Computed values

Task: estimate the rev-vdW-DF2 result for the elementary step CH2NH* → CH2N* + H* at the Al/Rh-terminated (110) surface of RhAl.
Answer: breaking N-H bond distance at the TS 1.50 Å, imaginary frequency of the transition state (magnitude, rigid slab) 1099 1/cm, net Bader charge of the adsorbate at the transition state -0.72 e and ΔZPE‡ (forward) -0.17 eV

Q: What does r2SCAN+rVV10//rev-vdW-DF2 give for CH2CHC(O)CHCHC* on Rh(211) (remark: the same calculation in rev-vdW-DF2 missed its lab check; the slab's lower magnetic state isn't used)?
A: The ΔEf (vs. CH4(g), H2O(g), H2(g)) is 5.57 eV.

Q: What does r2SCAN give for an O atom (bonded to 3 In and 1 Zn; to 2 In and 1 Zn without the defect; 3.86 Å from the defect) at an O vacancy (charge 0; the missing O was bonded to 2 Ga and 1 Zn; nearest metals In at 2.1 Å, Zn at 2.1 Å, Ga at 2.2 Å, Ga at 2.9 Å and In at 3.2 Å) in glassy InGaZnO4 (remark: such values missed their lab check; a learned potential made the glass)?
A: The oxygen-17 quadrupolar coupling C_Q is -2.54 MHz and the asymmetry parameter of the nuclear quadrupole interaction is 0.88.

Q: What does HSE06 on r2SCAN geometries give for a-SiOC with 9% C and no H, with a single Mo interstitial (charge +1, Fermi level at mid-gap, mean over cells' lowest sites) (remark: not checked against measurements; the glass is a bond-switching model)?
A: The insertion energy relative to an isolated Mo atom is -1.58 eV.

Task: estimate the optB88-vdW//rev-vdW-DF2 result for cyclo[C(CH3)(NCH3)N(CH3)Si]* → SiC(CH3)(NCH3)2* on Ru(10-11) (remark: the same calculation in rev-vdW-DF2 missed its lab check; a pose with a barely broken bond is lower; only an estimate, as no saddle converged; further bonds break past the saddle).
Answer: Ea from the adsorbed reactant 2.13 eV

Q: What does PBEsol ΔSCF on r2SCAN+rVV10 geometries give for an O atom (bonded to H and C, and to W of the surface; donating an H bond to O) of intact adsorbed acetylacetone (enol) on adsorbate-free W(110) (coverage 0.88 per nm²) (remark: its lab check passed, but had no case like this)?
A: The oxygen 1s electron binding energy below the Fermi level after calibration against a single experimental peak is 532.91 eV.

Task: estimate the transition-state theory on HSE06-D3(BJ)//r2SCAN+rVV10 (no better than guessing on published processes) result for the initial uptake of SnCl4 with no inhibitor on bare Si(100) in the p(2×2) buckled-dimer reconstruction relative to OH-terminated amorphous SiO2 (4.1 groups/nm²) (precursor at 10 Pa) (remark: r2SCAN+rVV10 missed its lab check on sticking probabilities; first steps on ideal surfaces, not a film's selectivity; one patch of a glass that a learned potential made; the slab has a lower form; this approach missed its lab check on selectivity; uptake on SiO2 may be too low; uptake on bare Si may be too high).
Answer: rate of uptake on bare silicon normalised to that on SiO2 (log10 of the ratio, 250 °C) 4.6, rate of uptake on bare silicon normalised to that on SiO2 (log10 of the ratio, 400 °C) 4.5 and rate of uptake on bare silicon normalised to that on SiO2 (log10 of the ratio, 550 °C) 4.4

Q: What does r2SCAN+rVV10 give for the tetragonal (P42/nmc) phase of ZrO2 doped with Tm on 18.8% of cation sites, with 4.69% of the O sites vacant for charge compensation (stress-free, one quasi-random Zr26Tm6O61 cell) (remark: nearer to cubic than to tetragonal)?
A: The mean qB(Tm) is 2.23 e, the mean qB(Zr) is 2.69 e and the mean qB(O) is -1.36 e.

Task: estimate the harmonic transition-state theory on r2SCAN+rVV10//rev-vdW-DF2 result for splitting of chemisorbed SiH2F2 into adsorbed SiHF2 and a hydrogen adatom on Si-terminated NiSi2(111) (remark: the same calculation in rev-vdW-DF2 missed its lab check on barriers).
Answer: decadic logarithm of the forward rate coefficient in s⁻¹ at 200 °C 5.9, decadic logarithm of the forward rate coefficient in s⁻¹ at 300 °C 6.9, decadic logarithm of the forward rate coefficient in s⁻¹ at 400 °C 7.6, log₁₀(k_−1/s⁻¹), reverse step, per site with θ = 1 for each reacting adsorbate, T = 300 °C 0.3 and log10 of the probability of reaction per surface impingement from the gas at 300 °C -6.4

As measured, Au2ScAl (Fm-3m) has an electron–phonon coupling constant of 0.77 (by McMillan's formula, inverted McMillan formula from Tc and the Debye temperature).
Task: estimate the r2SCAN result for Au2ScAl (Fm-3m, No. 225) (remark: not checked against measurements; the phonons aren't converged; the lattice has imaginary phonons at 295 K in one or more functionals).
Answer: λep 1.51, transport EPC constant λtr 1.55 and Allen-Dynes logarithmic average phonon frequency 4.13 meV

Q: What does LDA + Kubo-Greenwood on PBEsol geometries give for randomly placed interstitial O atoms in IrAl (Pm-3m) (2.8 per 100 lattice sites, atoms at rest, averaged over directions) (remark: not checked against measurements; spin-orbit coupling, which is left out, would probably raise it)?
A: The ρ_res is 88.4 uOhm cm and the ρ_res/c (c = defect concentration) is 31 μΩ cm per % of sites.

Q: What does r2SCAN+rVV10 give for HfCl4 adsorbed on a full inhibitor layer of (dimethylamino)trimethylsilane (bound by SiMe3(NMe2) → SiC5H14N* + ½ H2; 2.0 per nm²) on clean cobalt (0001) surface (1.47 nm² cell) (remark: it binds more strongly between the inhibitors)?
A: The minimum interatomic distance between Cl of the adsorbed molecule and Co of the substrate surface is 3.33 Å, the Δz of the precursor's Hf from the undisturbed layer's top heavy atom, positive above it is 0.1 Å and the total Bader charge of the adsorbed molecule is -0.07 e.

Q: What does r2SCAN+rVV10 give for adsorbed NH3 on bare Ir(111) (coverage 0.98 per nm², intact) (remark: this method missed its lab check)?
A: The adsorption energy (negative if bound) is -1.41 eV.

Task: estimate the TASK result for YRh5 (P6/mmm, No. 191) (remark: not checked against measurements; the lattice has imaginary phonons at 295 K in one or more functionals).
Answer: areal ballistic conductance for transport normal to the (0001) plane 1.13 ×10¹⁵ S/m², areal ballistic conductance for transport normal to the (10-10) plane 0.853 ×10¹⁵ S/m², areal ballistic conductance for transport normal to the (11-20) plane 0.887 ×10¹⁵ S/m², areal ballistic conductance for transport normal to the (10-11) plane 1.10 ×10¹⁵ S/m² and ballistic conductance per area, mean over all planes 1.02 ×10¹⁵ S/m²

Task: estimate the ωB97M-V//ωB97X-D3(BJ) result for the gas-phase electron-impact dissociative ionization PBr + e⁻ → P⁺ + Br + 2e⁻ (remark: not checked against measurements).
Answer: thermochemical threshold at 0 K 13.00 eV

Task: estimate the a collision-limit estimate on ωB97M(2)//PBE0-D3(BJ) result for the gas-phase reaction Si(NC4H8)(OMe)3 → Si(OMe)3 + NC4H8 (NC4H8: pyrrolidino) (remark: not checked against measurements).
Answer: common logarithm of an upper bound on the high-pressure-limit rate constant in s⁻¹ at 200 °C -27.3, common logarithm of an upper bound on the high-pressure-limit rate constant in s⁻¹ at 300 °C -19.0 and common logarithm of an upper bound on the high-pressure-limit rate constant in s⁻¹ at 400 °C -13.2

Q: What does PBEsol ΔSCF on r2SCAN+rVV10 geometries give for an O atom (bonded to C and Al, and to Al of the surface) of intact adsorbed AlMe2(OiPr) on bare α-Al2O3(0001) (coverage 0.73 per nm²) (remark: not checked against measurements; at best metastable, as a reacted form is lower)?
A: The O 1s core-level shift with respect to O bound to C and Al in gaseous dimethylaluminum isopropoxide is 0.60 eV.

Task: estimate the r2SCAN on r2SCAN+rVV10 geometries result for the reaction Al-O + H2O → Al-OH + H-O of one molecule with one Al-O bond in amorphous Zr2Al2O7 (at one 1.81 Å bond picked as typical, with the attacked Al bonded to 5 O, and the leaving O to 1 Al and 2 Zr at angles of 112° and 133° to the bond) (remark: not checked against measurements; a learned potential made the glass; other bonds change too; the search is unsure in glasses with a metal).
Answer: pre-reactive complex energy relative to the separated reactants (free molecule and empty glass) 0.96 eV

Q: What does LAK on r2SCAN geometries give for rhombohedral (R3m) InGaZnO4 in which 4% of the In is replaced by Si ([Si] = 4.9×10²⁰ cm⁻³) (crystal with Ga and Zn in separate layers, periodic array of neutral dopants, at the undoped r2SCAN lattice, no spin-orbit coupling) (remark: the same calculation in HSE06 missed its lab check)?
A: The Burstein–Moss shift ΔEBM (undoped host, rigid bands, same electron concentration) is 0.766 eV, the Drude effective mass of the dopant-free host with as many conduction electrons, modelled with rigid bands is 0.359 m0 and the unscreened ħω_p (undoped host, rigid bands, same electron concentration) is 1.37 eV.

Q: What does rev-vdW-DF2//r2SCAN+rVV10 give for the etch step F2(g) → F (on 1 O and 1 Ti) + F (on 1 Ti) (F2 breaking its F-F bond) on clean tetragonal SrTiO3(001) with TiO2 as the outermost layer (1.21 nm² cell) (remark: not checked against measurements)?
A: The ΔE from the separated reactants to the product is -3.10 eV.

Q: What does B2GP-PLYP-D3(BJ)//ωB97X-D3(BJ) give for the gas-phase dissociative electron attachment e⁻ + AlMe2(AsH3) → AlMe2⁻ + AsH3 (remark: not checked against measurements)?
A: The thermochemical threshold at 0 K is -0.49 eV.

Q: What does HSE06-D3(BJ)//r2SCAN+rVV10 with a ωB97M-V cluster correction give for the reaction Sn (second layer) + Si (top layer) → Sn (top layer) + Si (second layer) (direct exchange between the top two layers; the two bonded atoms swap places directly, with no adatom or vacancy to help) on Si(001)-2x1:H (2.36 nm² cell) (remark: not checked against measurements)?
A: The forward reaction barrier, Ea,fwd is 3.40 eV, the barrier for the reverse reaction is 3.31 eV and the overall reaction barrier, maximum energy rise from any state to a subsequent state is 3.45 eV.

Q: What does transition-state theory on RPBE//r2SCAN+rVV10 give for the etch step (*Si)3Si• + CH2F2(g) → (*Si)3SiF + CH2F(g) (the dangling bond taking F from CH2F2) on H-covered Si(111) with one adatom bound to each topmost Si (1.15 nm² cell) (remark: r2SCAN+rVV10 missed its lab check on barriers; semilocal DFT tends to lower or remove radicals' barriers)?
A: The log10 reaction rate (s⁻¹ per free site, from gas, 1 Torr, 25 °C) is -13.1, the log10 reaction rate (s⁻¹ per free site, from gas, 1 Torr, 250 °C) is -6.0 and the log10 reaction rate (s⁻¹ per free site, from gas, 1 Torr, 600 °C) is -2.0.

Task: estimate the PBE0-D3(BJ)/SMD//B3LYP-D4 result for germanium Ge-Ge bond oxidation (aqueous, oxidizer H2SO5, cluster model GeH2(GeH3)-GeH3) (3 further explicit waters, etchant at 1 mol/L, its parts already together, one-step oxidation) (remark: this method missed its lab check; the change with temperature is unreliable; B3LYP-D4 and ωB97M-V disagree, so the saddle may be misplaced; ωB97M-V's barriers for Ge and SiGe are far above those from measured etch rates).
Answer: log10 of the pseudo-first-order Eyring rate constant per bond in s⁻¹ at 80 °C and 1 mol/L preassociated etchant -6.0 and log10 of the pseudo-first-order Eyring rate constant per bond in s⁻¹ at 130 °C and 1 mol/L preassociated etchant -4.7